First-principles data

At the PET-OMat-S (machine-learned potential) level, NaTaOH3 (P-1) shows a VRH shear modulus G of 27.94 GPa and a Young's modulus (Voigt–Reuss–Hill average) of 68.37 GPa.
According to PBEsol, a sheet of Sn2WCrS8 (+4.5% biaxial strain in its plane) has a net spin moment of 0.1 μB per atom.
According to PBEsol, Hg3As2 (Pn-3m) has a density of states within about 0.2 eV of the Fermi energy of 0.444 states/eV per atom.
At the HSE06@PBE level, K2Se3 (Pnma) (on the lattice of K2Te3) shows a calculated Eg of 1.8 eV.
According to PBE, spinel CdGa2O4 (Fd-3m) has a calculated Eg of 1.6 eV. Measurements on CdGa2O4 (Fd-3m) find a band gap of 3.5 eV (powder, diffuse reflectance).
At the WC level, CsPbBr2Cl (P4/mmm) (-1.6% biaxial strain in the (100) plane) shows an electron band mass of 0.19 mₑ.
At the r2SCAN level, GaSnN2 (R-3m) (at 7.5 GPa) shows a density of states within about 0.2 eV of the Fermi energy of 0.212 states/eV per atom and an average Fermi velocity of 8.699 10⁵ m/s.
According to PBE, TcN (Pm-3m) (at 6 GPa) has an atomic volume of 11 Å^3/atom.